crystal; symmetry; case; experiment; theory; remark; result
chalcopyrite MgSiAs₂; -; -; -; r2SCAN; -; "mean linear thermal expansion at 300 K in the full quasi-harmonic approximation by r2SCAN 5.1 10⁻⁶/K; share of the positive part of the expansion at 300 K that modes with a negative Grüneisen parameter cancel, by r2SCAN 22 %"
Na₂AgIn₃; Fmm2; no spin; -; r²SCAN+rVV10; -; "density 5.81 g/cm³; cohesive energy 2.38 eV/atom; states at Fermi level 0.343 per eV per atom"
Hg2Ni2SF6; Fd-3m; -; -; r²SCAN, with the LDA for the positron; -; positron lifetime in the perfect crystal 158.9 ps
Zr₁₀Al₃Sb₃; P6̄2m; -; -; r2SCAN; -; volume 21.7 Å³ per atom
La₂BiTe; I4₁/amd; -; -; r²SCAN+rVV10; -; "density 7.28 g/cm³; energy above competing phases -5 meV/atom; cohesive energy 4.98 eV/atom; states at Fermi level 0.47 per eV per atom"
PtAl15W8O48; C2; -; -; HSE06; -; volume 9.4 Å³ per atom
Ba₃PbN; P6₃/mmc; -; -; r2SCAN; -; net magnetic moment 0.18 μB per atom
LaRh₂Ge₂; I4/mmm; neutral V_La center, La-rich; -; r2SCAN; -; formation energy 3.88 eV
BaSn₂Bi; Cm; -; -; r²SCAN+rVV10; -; "shear modulus 16 GPa; Young's modulus 41 GPa"
BaB₂O₄; R3c; -; bulk modulus 60.6 GPa (β); r2SCAN; -; bulk modulus 56 GPa
KLi₆TaO₆; R3̄m; -; -; r²SCAN+rVV10; -; "shear modulus 55 GPa; Young's modulus 140 GPa"
SrSn₃Se₄; Pm; -; -; r2SCAN; -; electronic permittivity by r2SCAN 12.63
LiPdPt₆; Fm3̄m; -; -; r2SCAN; -; calculated band gap 0.00 eV
TaNb₆Ga(100) slab; Pm3̄; -; -; r2SCAN; on the Nb2Ga side of (100), with the saddle 0.63 eV below the gas; barrier to splitting gaseous H2O in r2SCAN 0.00 eV
Ca₃Ni₂Ga₉(031) slab; Immm; no spin; -; r²SCAN+rVV10; -; surface energy 1.19 J/m²
AgHg₂BS₄; Pmn2₁; -; -; HSE06; -; calculated least direct gap 1.70 eV
La₁₆Ir₁₆Si₈S; P1; no spin; -; r2SCAN; -; volume 21.7 Å³ per atom
HfPtZn(210) slab; Pnma; -; -; PBEsol; -; surface energy 1.62 J/m²
ZnAl₂Te₄(114) slab; I4̄2m; -; -; r²SCAN+rVV10; -; surface energy 0.54 J/m²
Sc₂VRe₃; R3̄m; -; -; r2SCAN; -; "elongation of the equilibrium shape 1; flatness of the equilibrium shape 1.055; mean surface energy of the equilibrium shape 2.70 J/m²; formation energy of a 5 nm particle 0.006 eV per atom; sphericity of the equilibrium shape 0.97"
orthorhombic LiInS₂; -; -; band gap 3.57 eV (orthorhombic wurtzite-type (beta-NaFeO2 type), single crystal, 300 K, optical absorption edge); HSE06 with spin-orbit coupling; -; calculated band gap 3.33 eV
Al₁₂Si; Im3̄; -; -; r2SCAN; -; calculated band gap 0.00 eV
CdTi₄N₃; P6₃/mmc; -; -; LDA; -; bulk modulus 208 GPa
Ca2CdP2; Cmc21; -; -; DD-r²SCANH with spin-orbit coupling; -; excess of the least direct gap over the band gap by DD-r2SCANH 0.07 eV